Calculated properties

Li2HgBr4 (lithium mercury bromide) (P-42m) | DSH | calculated band gap: 4.8 eV
intermetallic HfGa5 (Cmmm) | vdW-DF3-opt2 | density of states within about 0.2 eV of the Fermi level: 0.467 states/eV per atom
HgP2 (mercury phosphide) (Pna21), uniaxial strain ∥ [001]: +0.75% | DFT (PBEsol) | energy relative to the unstrained cell: 0.257 meV/atom | uniaxial stress, positive in tension: 0.490 GPa
TaCo2In (Fm-3m) | DFT (r2SCAN) | formation energy: -0.2 eV/atom
intermetallic CoNiCuSn2 (P3m1) | optB86b-vdW | volume: 16 Å³/atom
PbHg2MgTeS3 (P1) | DFT (PBEsol) | elastic Debye temperature: 143.5 K
CsAlF4 (P4/mmm) | r2SCAN+SOC | volume: 15 Å³/atom; vs measured: CsAlF4 (P-62m): volume 16.12 Å³/atom (diffraction)
ordered ScAl0.75Ga0.25O3 (P-1) | DFT (PBEsol) (remark: without LO-TO splitting) | highest zone-center phonon frequency: 699 cm-1